Simulation summary

MgPd2Al (space group Fm-3m)
functional: DFT (r2SCAN)
calculated density: 7.411 g/cm3
mean nearest-neighbour distance: 2.679 angstrom
lattice constant a: 6.186 angstrom
mean distance between the aluminum site and the 8 closest atoms: 2.679 angstrom

hafnium molybdenum tungsten oxide HfMoWO8 (space group P3m1, #156)
functional: DFT-LDA
remark: doubtful
hole effective mass (harmonic mean over directions): 3.272 m0

ordered Hf0.5Zr0.5SSe (space group P1, #1)
functional: rVV10
theoretical energy band gap: 0.6 eV

intermetallic TaPt2Cu (space group Pmmm, #47)
functional: DFT (r2SCAN)
lowest optical-branch frequency at the BZ center (negative for an imaginary mode): 101.7 cm^-1

In4N3P (space group P3m1, #156)
functional: DFT (PBEsol)
density of states within about 0.2 eV of the Fermi energy: 0.108 states/eV per atom

wurtzite InP (space group P63mc, #186), (11-20) plane strained biaxially by -0.8%
functional: DFT (r2SCAN)
lattice constant a: 4.149 angstrom
unit-cell edge length c: 6.789 angstrom
calculated density: 4.751 g/cm3
mean nearest-neighbour distance: 2.544 angstrom
d_min(P–first shell): 2.544 angstrom
longest P–X distance (X = first-shell neighbor): 2.550 angstrom
experimental value: InP (P63mc): a = 4.142, c = 6.801 Å (nanostructure, X-ray diffraction); unstrained InP (F-43m): density = 4.79 g/cm³ (theoretical density)

gallium aluminum nitride GaAl2N3 (space group Immm, #71)
functional: DFT (PBEsol)
volume: 9 Å^3/atom

ordered Sn0.25Ge0.75 (space group P-4m2, #115)
functional: DFT-LDA
density of states within about 0.2 eV of the Fermi energy: 0.067 states/eV per atom